Computed values

C1 Hf2 N2 Zr1 (space group I4mm); PET-OMat-S (machine-learned potential); volume: 12.1 Å³/atom
W2MoTaN4 (space group P3m1); DFT (PBE); volume: 10.4 Å³/atom
Zr2GeSiO8 (space group Pm); vdW-DF2; volume: 11.6 Å³/atom
Al1 C1 Ta2 (space group R-3m); PET-OMat-S (machine-learned potential); volume: 14.8 Å³/atom
Br2 Cl1 P3 Zn6 (space group P31m); PET-OMat-S+D3(BJ) (machine-learned potential); volume: 23.0 Å³/atom
Cd1 Te1; RPBE; volume: 38.0 Å³/atom; vs experimental value: volume = 34.01 Å³/atom (diffraction)
Mg3Tm (space group Pm-3m); MACE-MPA-0 (machine-learned potential); volume: 24.9 Å³/atom
fcc Co; DFT (PBE); volume: 10.9 Å³/atom; vs experimental value: volume = 11.17 Å³/atom (diffraction)
Bi2 Ge2 Te5 (space group Cm); DFT (PBEsol); volume: 31.2 Å³/atom
O4 Ti1 W1 (space group I-4m2); DFT (PBE); volume: 11.3 Å³/atom
Ge4Si3C (space group P3m1); PET-OMAD-S (machine-learned potential); volume: 18.8 Å³/atom
C1 Ge2 Si2 Sn1 (space group Imm2); PET-OMat-S (machine-learned potential); volume: 19.7 Å³/atom
hexagonal diamond Si; DFT (PBE); volume: 20.4 Å³/atom; vs experimental value: Si (Fd-3m): volume = 20.02 Å³/atom (298 K, diffraction)
Al1 Cu2 In1 O4 (space group C2/m); SevenNet-l3i5 (machine-learned potential); volume: 12.2 Å³/atom
monoclinic KO3Cl (space group P2_1/m); DFT (PBEsol); volume: 17.2 Å³/atom; vs experimental value: volume = 17.05 Å³/atom (diffraction)
Cu2 Ti1 (space group Cmcm); PET-OMAD-S (machine-learned potential); volume: 12.8 Å³/atom
Mg4 O8 Si1 Sn1 (space group F-43m); MACE-MPA-0 (machine-learned potential); volume: 10.8 Å³/atom
PdAuPb4 (space group I422); EAM (force field) (remark: doubtful: it relaxed to a cell whose proportions differ from the given one's by over 8%); volume: 25.7 Å³/atom
CuAu-ordered Ga2SbAs (space group P-4m2); MACE-MPA-0 (machine-learned potential); volume: 26.7 Å³/atom
Ag2 F1 (space group P-3m1); SevenNet-l3i5 (machine-learned potential); volume: 15.6 Å³/atom; vs experimental value: volume = 14.56 Å³/atom (diffraction)
double perovskite LiBa2ReO6 (space group Fm-3m); DFT (LDA); volume: 12.6 Å³/atom
orthorhombic NiGe (space group Pnma); DFT (r2SCAN); volume: 13.3 Å³/atom; vs experimental value: volume = 13.40 Å³/atom (diffraction)
rock-salt NaBr (space group Fm-3m); AM05; volume: 27.3 Å³/atom; vs experimental value: volume = 26.65 Å³/atom (305 K, diffraction)
Li4Ag4SO3 (space group Imm2); SevenNet-0 (machine-learned potential); volume: 16.2 Å³/atom
Al1 As1 (space group Cmc2_1); PET-OMat-S (machine-learned potential); volume: 23.6 Å³/atom; vs experimental value: Al1 As1 (F-43m): volume = 22.67 Å³/atom (diffraction)
wurtzite HgSe; Stillinger-Weber (force field); volume: 28.1 Å³/atom; vs experimental value: HgSe (F-43m): volume = 27.98 Å³/atom (diffraction)
Al2 P1 Sb1 (space group P-4m2); DFT (PBEsol); volume: 24.5 Å³/atom
Ga2 Hf1 Zr3 (space group Fmm2); DFT (r2SCAN); volume: 20.1 Å³/atom
Ga1 In3 P4 (space group P-43m); RPBE; volume: 25.7 Å³/atom
Pt1 Sb1 Y1 (space group F-43m); SevenNet-l3i5 (machine-learned potential); volume: 24.2 Å³/atom; vs experimental value: volume = 23.05 Å³/atom (diffraction)
Hf1 O4 Si1 (space group Cmmm); MACE-MPA-0 (machine-learned potential); volume: 10.2 Å³/atom; vs experimental value: Hf1 O4 Si1 (I41/amd): volume = 10.73 Å³/atom (diffraction)
Li1 Na1 Nb1 O6 Ta1 (space group C2); MACE-MPA-0 (machine-learned potential); volume: 13.5 Å³/atom